Calculated properties

Within r2SCAN, Sn7Se2Te5 in C2/m is found to have a cell volume per atom of 31 Å^3/atom.

Within r2SCAN, zinc-blende GaN in F-43m is found to have a cell volume per atom of 11 Å^3/atom. In experiments on GaN (P63mc), the volume is 11.52 Å³/atom (diffraction).

Within r2SCAN, polar orthorhombic HfO<sub>2</sub> in Pca2<sub>1</sub> (biaxial ε<sub>∥</sub> = -2%, (100) plane) is found to have a cell volume per atom of 11 Å^3/atom. When unstrained HfO2 (P21/c) is measured, the volume is 11.53 Å³/atom (diffraction).

Within AM05, LiLaNI in R3m is found to have a cell volume per atom of 24 Å^3/atom.

TaRu<sub>2</sub>Al in I-4m2 was studied in PBEsol, where its cell volume per atom equals 14 Å^3/atom.

Within r2SCAN, Cs<sub>2</sub>SrSnTe<sub>4</sub> in I-42m is found to have a cell volume per atom of 43 Å^3/atom.

Within PBEsol, Ca3Mg2Al in P4/mmm is found to have a cell volume per atom of 28 Å^3/atom.

ordered CaTe<sub>0.25</sub>Se<sub>0.75</sub> in R-3m was studied in r²SCAN+D3(BJ)-ATM+SOC, where its cell volume per atom equals 27 Å^3/atom.

Within PBEsol, La6Cu2SiGeSe14 in P3 is found to have a cell volume per atom of 25 Å^3/atom.

LiScAlBiO<sub>6</sub> in R3 (+1.5% uniaxial deformation along [1-100]) was studied in r2SCAN, where its cell volume per atom equals 11 Å^3/atom.

Within r²SCAN+D3(BJ), In<sub>4</sub>GaN<sub>4</sub>Sb in R3m is found to have a cell volume per atom of 18 Å^3/atom.

ordered Ba<sub>0.25</sub>Ca<sub>0.75</sub>O in Cmmm was studied in SCAN+rVV10, where its cell volume per atom equals 16 Å^3/atom.